aluminium nitride (space group #187)
functional: GGA-PBE
remark: doubtful: the gap is so narrow that the bands may be crossed or inverted
calculated smallest direct gap: 1.561 eV
measured: AlN (F-43m): smallest direct gap 5.93 eV (film, spectroscopic ellipsometry)

galena (lead sulphide) (space group #225)
functional: WC
calculated smallest direct gap: 0.185 eV
measured: smallest direct gap 0.41 eV (rocksalt, 300 K)

Ba₂SrTi₃O₉ (space group #25), +2% [010] uniaxial strain
functional: PBE0
calculated smallest direct gap: 4.443 eV

InAl₂As₃ (space group #156), cell parameters taken from GaAl₂As₃
functional: PW91
calculated smallest direct gap: 1.257 eV

Sn₃GeO₈ (space group #65), -1% [001] uniaxial strain
functional: HSE06@PBE
calculated smallest direct gap: 2.410 eV

GeC₅Si₂ (space group #8)
functional: revPBE+D3(BJ)
calculated smallest direct gap: 1.860 eV

Ca4P2O (space group I4/mmm), +2.25% biaxial strain in the (110) plane
functional: rev-vdW-DF2
calculated smallest direct gap: 1.508 eV

hafnium titanate (space group #115)
functional: GW (G0W0@PBE)
calculated smallest direct gap: 3.929 eV

luzonite Ga3AlAs4 (space group P-43m), at 6 GPa
functional: HSE
calculated smallest direct gap: 2.002 eV
measured: Ga0.75Al0.25As (alloy, F-43m): band gap 1.81 eV (film, 300 K, direct, reflectivity)

AuSbS₂ (space group #160)
functional: HSE
calculated smallest direct gap: 1.100 eV

NbMnCoAl (space group F-43m), -1.5% biaxial strain in the (001) plane
functional: PBEsol0
remark: doubtful: the step to a band edge, which was taken from another method's bands, may not hold here
calculated smallest direct gap: 1.753 eV

Si2GeO6 (space group C2), +3% biaxial strain in the (001) plane, other dimensions held
functional: HSE06@PBE
calculated smallest direct gap: 6.537 eV